First-principles data

compound; space group; expt.; functional; result
BaMnTeO6; P312; -; HSE; theoretical lowest direct bandgap 4.27 eV
CdIrF6; R-3; -; HSE; theoretical lowest direct bandgap 2.08 eV
RbCd4P3; R-3m; -; HSE; theoretical lowest direct bandgap 0.60 eV
CaSnGeO5; C2/c; -; HSE; theoretical lowest direct bandgap 4.53 eV
ordered ZnTe0.5Se0.5; R3m; ZnTe0.5Se0.5 (alloy, F-43m): band gap = 2.3 eV; HSE; theoretical lowest direct bandgap 1.51 eV
ilmenite-type LiAsO3; R-3; -; HSE; "theoretical lowest direct bandgap 6.06 eV; theoretical E_gap with SO coupling 5.85 eV"
RbZnI3; Cmc21; -; HSE; "theoretical lowest direct bandgap 4.06 eV; theoretical E_gap with SO coupling 3.77 eV"
BiGaTeO6; P-31c; BiGaTeO6 (P312): band gap = 3.49 eV (298 K, UV-vis diffuse reflectance); HSE; "theoretical lowest direct bandgap 3.94 eV; theoretical E_gap with SO coupling 3.07 eV"
LuZnGaO4; R3m; -; r2SCAN0; "theoretical lowest direct bandgap 5.26 eV; D_calc 7.52 g/cm3; decomposition energy ΔE_d (compound minus competing phases) 40 meV/atom"
chalcopyrite BeSiAs2; -; -; HSE; theoretical lowest direct bandgap 1.64 eV
CdGeO3 ilmenite; R-3; -; HSE; "theoretical lowest direct bandgap 3.34 eV; theoretical E_gap with SO coupling 3.19 eV"
ZnInAsSe; R3m; -; HSE; "theoretical lowest direct bandgap 0.98 eV; theoretical E_gap with SO coupling 0.85 eV"